Simulation summary

compound  symmetry  case  measured  functional  remark  result
FITeZr  P1, triclinic  -  -  PET-MAD-S 1.6+D3(BJ) (machine-learned potential)  -  ΔHf -2.0 eV/atom
C12H4F4Cl2O2  P-1, triclinic  under an applied pressure of 4 GPa  -  r²SCAN+D3(BJ)  -  a-axis lattice constant 5.159 Å; lattice constant b 5.235 Å; cell parameter along the c axis 9.325 Å; calculated density 2.206 g/cm3; ⟨dNN⟩ 1.264 Å; min. C–1NN distance 1.078 Å
HfS6SnTi  Cm, monoclinic  -  -  HSE06+D3(BJ)  -  calculated energy gap 1.4 eV
GeNa2SnZn2  P-6m2, hexagonal  -  -  PBEsol  -  ΔHf 0.0 eV/atom
GeLi2PbS3Se  Cmc21, orthorhombic  ordered Cm structure with 39% unlike-atom pairs  -  N12-SX  doubtful: it includes the strain energy of another functional's geometry  E − E(Cm order, 50% unlike pairs) 2.009 meV per atom
HLaO  R-3m, rhombohedral  -  -  MACE-MPA-0 (machine-learned potential)  -  atomic volume 16 Å³ per atom
La3Sn2Tl4  C2/m, monoclinic  -  -  PET-OMat-S (machine-learned potential)  -  atomic volume 31 Å³ per atom
Ni2PtSi4  R-3m, rhombohedral  -  -  PBEsol  -  ΔHf -0.6 eV/atom
CH2ClI  Pna21, orthorhombic  +0.5% (001) biaxial strain  -  r²SCAN+D3(BJ)  -  me* 1.40 m0
ScInCS  P2/m  +1% uniaxial strain along [001]  -  PBEsol  -  density of electronic states g(E) within roughly 0.2 eV on either side of the Fermi level 0.153 states/eV per atom; E(ε) − E(0) 0.692 meV per atom; σ (uniaxial, tension positive) 1.585 GPa
CHf2N  P4/nmm, tetragonal  -  -  PET-OMat-S (machine-learned potential)  -  ΔE relative to the Pmm2 configuration 8.673 meV per atom
FeO6RuSr  P-31c, trigonal  -1.5% (0001) biaxial strain  -  M05  doubtful  magnetic moment 0.0 μB/atom
ZrSnTe4  Cmc21  at 1.5 GPa  -  HSE06  -  calculated smallest direct gap 0.544 eV
VNi7  P-6m2  -  -  PBEsol  -  atomic volume 11 Å³ per atom
GaIn2N6Sc3  Pm, monoclinic  -  -  r2SCAN  -  ΔHf -1.1 eV/atom
MgTaPdAu  P4mm  -  -  PBEsol+DMFT  -  largest lasting magnetic moment of any d shell in the paramagnetic regime 0.020 μ_B; largest unscreened (instantaneous) d-shell local moment 0.684 μ_B; QP mass enhancement 1.005
Ge3SeTe2  P3m1  -  -  r²SCAN+rVV10  -  me* 0.22 m0
PtGa2SnO6  R3  -  -  r2SCAN  -  calculated density 8.143 g/cm3; ⟨dNN⟩ 1.973 Å; a-axis lattice constant 5.262 Å; cell parameter along the c axis 14.01 Å; average Ga-site bond length (6 nearest neighbors) 2.055 Å
S2Sb2Se  R-3m, rhombohedral  -  -  r²SCAN+D3(BJ)  -  atomic volume 25 Å³ per atom
MnRuZnGa  F-43m  spins up-up-down-down  -  PBEsol  -  ⟨dNN⟩ 2.575 Å
rock-salt CdTe  -  ε_[001] = +0.8%, uniaxial  unstrained CdTe (F-43m): volume 34.01 Å³/atom (diffraction)  CHGNet 0.3.0 (machine-learned potential)  -  atomic volume 29 Å³ per atom
AlAu2Ca2Ga3  Cm, monoclinic  -  -  r2SCAN  -  min. Au–1NN distance 2.641 Å; largest Au–ligand distance in the first coordination shell 3.128 Å
Pt7AuSn  Imm2  -  -  SCAN+rVV10  -  density of electronic states g(E) within roughly 0.2 eV on either side of the Fermi level 0.823 states/eV per atom
Ca2Zn7Al  P-4m2  -  -  SevenNet-0 (machine-learned potential)  -  softest optical mode frequency at q = 0 (negative if unstable) 51.64 cm^-1